C10H28Cl4P4Si (P-1): calculated and measured properties

### Volume
| source | value | notes |
|---|---|---|
| r²SCAN+rVV10 | 10.73 Å³/atom | calculated |
| measured | 11.06 Å³/atom | 100 K, diffraction |